First-principles data

SiTaTi in I4/mmm / MACE-MPA-0 (machine-learned potential) / bulk modulus B_0 176 GPa
AgCuAl2O4 in P-6m2, -3.6% biaxial strain in the (0001) plane, other dimensions held / r2SCAN / frequency of the lowest Γ-point optical mode (negative values denote imaginary frequencies) 57.34 cm-1 / mean clamped-ion dielectric constant 5.487 / n_∞ (orientational average) 2.342 / birefringence Δn (n_e − n_o) -0.256
Sr3Zn in P4/mmm / WC / average volume per atom 37.4 Å^3/atom
AsBa₃Cl₃ in Pm3̄m / N12 (remark: doubtful) / mean clamped-ion dielectric constant 4.753 / n_∞ (orientational average) 2.180
BiGaO₂S in P4mm / vdW-DF2 / second-order elastic constant C13 42.11 GPa / second-order elastic constant C33 122.1 GPa / second-order elastic constant C44 22.56 GPa / VRH Poisson's ratio 0.311 / longitudinal sound speed in the polycrystalline material 4.482 km s⁻¹ / polycrystalline transverse sound velocity 2.348 km s⁻¹
Ga3AlPSb3 in Cm, +2% biaxial strain in the (010) plane, other dimensions held / r2SCAN / frequency of the lowest Γ-point optical mode (negative values denote imaginary frequencies) 54.36 cm-1
NbAuAl2 in P4/mmm, -1% biaxial strain in the (100) plane / PET-OMat-S (machine-learned potential) / frequency of the lowest Γ-point optical mode (negative values denote imaginary frequencies) 102.3 cm-1
cubic Ba₂CaO₆W / r2SCAN (remark: without LO-TO splitting) / highest Γ-point phonon frequency 841 cm-1 [observed: highest zone-centre phonon 838 cm⁻¹ (powder, Raman)]